First-principles data

At the PET-OMat-S (machine-learned potential) level, CaLa2RhO6 (space group No. 148) (-2.25% biaxial strain in the (0001) plane) shows a volume of 14 Å³ per atom.
According to HSE06+BSE, He (space group Fm-3m) (at 4.5 GPa) has a binding energy of the lowest direct exciton of 4.811 eV, an energy of the lowest bright exciton of 17.06 eV and a refractive index at 589 nm with excitons of 1.208.
In experiments on NaTaO3 (Pnma), the band gap is 4.1 eV (orthorhombic, direct). According to DFT-PBEsol, orthorhombic NaTaO3 (space group No. 62) has a computed band gap of 2.6 eV.
According to DFT-r2SCAN, SrAg3Al2 (space group No. 191) (-1.5% uniaxial strain along [0001]) has a volume of 21 Å³ per atom.
At the DFT-r2SCAN level, Ga3Al5P7As (space group R3m) (-0.75% biaxial strain in the (0001) plane) shows a mean electron mass of 0.35 electron masses.
According to DFT-r2SCAN, Hg4P6N12O (space group No. 217) has a volume of 13 Å³ per atom.
At the DFT-HSE06 level, ZrIr6Al (space group No. 123) shows a lowest optical phonon at the zone centre (negative if imaginary) of 92.19 cm⁻¹.
At the DFT-PBEsol level, KTaO2 (space group No. 194) shows a density of 8.430 g/cm³, a mean distance to the nearest neighbour of 2.259 Å, a lattice constant a of 2.989 Å, a lattice constant c of 12.84 Å and a mean distance from the K site to its 6 nearest neighbours of 2.586 Å.
According to DFT-r2SCAN, Y2GaAlN4 (space group No. 12) (+1% uniaxial strain along [010]) has a hole mass (harmonic mean over directions) of 0.564 m_e, an energy relative to the unstrained cell of 0.512 meV/atom and a uniaxial stress, positive in tension of 1.285 GPa.
According to DFT-r2SCAN, Hf2ZrNi4P4 (space group No. 121) has a computed band gap of 0.0 eV.
At the r²SCAN+D3(BJ) level, a sheet of SnInBiTe4 (remark: doubtful) shows an ionization potential of 5.3 eV.
At the DFT-PBEsol level, RbIn2TlSe4 (space group No. 187) shows a mean electron mass of 0.28 electron masses.
At the RPA@r²SCAN level, PdPtNi2Ge2 (space group No. 99) shows an energy of formation of -0.4 eV per atom.
According to OFR2, TiMo3SSe7 (space group No. 6) has a computed band gap of 0.0 eV.
At the PET-OMat-S (machine-learned potential) level, Li3Sn (space group Fm-3m) shows an energy of formation of -0.4 eV per atom.
According to revTPSS, tetragonal CsPbBr3 has a median energy of the optical transitions of 5.302 eV.
According to MACE-MPA-0 (machine-learned potential), YOs3B2 (space group No. 191) (remark: without LO-TO splitting) has a top optical phonon of 596 cm⁻¹.
At the DFT-r2SCAN level, Au2Ga2Se3S (space group No. 42) shows a mean electron mass of 0.22 electron masses.
At the HSE06+BSE level, BS (space group No. 42) (on the lattice of BSe) shows a median energy of the optical transitions of 6.227 eV.
At the HISS level, Eu2H3Cl (space group No. 164) (+0.8% biaxial strain in the (0001) plane) shows a largest spin moment on one atom of 6.820 μB, an energy relative to the unstrained cell of 0.724 meV/atom and a mean in-plane stress, positive in tension of 0.860 GPa.
At the MACE-MPA-0 (machine-learned potential) level, AgInSe2 (space group P1) shows an energy relative to the R3m order of -29.93 meV/atom.
According to DFT-HSE06, Ti2W2Cu3 (space group P3m1) has an energy of formation of 0.2 eV per atom.
At the PBEsol+DMFT level, Cu2MnTiS4 (space group No. 42) (on the lattice of Cu2MnZrS4) shows a largest lasting moment of a d shell in the paramagnet of 4.707 μB and a largest instantaneous moment of a d shell of 4.739 μB.
According to PET-MAD-S 1.6 (machine-learned potential), Sc2Sn3 (space group No. 71) (remark: without LO-TO splitting) has a top optical phonon of 233 cm⁻¹.
In the lab, ScN (Fm-3m) shows a volume of 10.94 Å³/atom (diffraction). At the MACE-MPA-0 (machine-learned potential) level, ScN (space group P42/mnm) shows a volume of 15 Å³ per atom.
At the DFT-PBEsol level, Ag2BiAsSe4 (space group No. 74) (at 3 GPa) shows a density of states within about 0.4 eV of the Fermi level of 0.177 states/eV per atom.
At the PET-OMAD-S (machine-learned potential) level, Mo3Si4Ge2 (space group No. 5) shows a bulk modulus of 192 GPa.
At the HSE06@PBE level, SrCd2As2 (space group No. 164) (+0.8% uniaxial strain along [0001]) shows a computed smallest direct gap of 0.767 eV.
According to DFT-r2SCAN, VNi2 (space group I4/mmm) has a density of states within about 0.2 eV of the Fermi level of 0.616 states/eV per atom and a mean Fermi velocity of 2.764 10⁵ m/s.
At the DFT-r2SCAN level, YMnFeGe2 (space group No. 119) (remark: doubtful) shows an orbital moment of the most magnetic element of 0.013 μB.
According to B3PW91, LiNbO2 (space group P63/mmc) (-3% uniaxial strain along [1-100]) has a computed band gap of 2.7 eV.
At the DFT-PBEsol level, ZnRhTe (space group No. 216) (on the lattice of MnRhTe) shows a density of states within about 0.2 eV of the Fermi level of 0.456 states/eV per atom, a mean Fermi velocity of 6.490 10⁵ m/s, a shear modulus (Hill average) of 21.58 GPa, a Young's modulus (Hill average) of 61.38 GPa, an elastic constant C11 of 157.5 GPa and an elastic constant C12 of 118.9 GPa.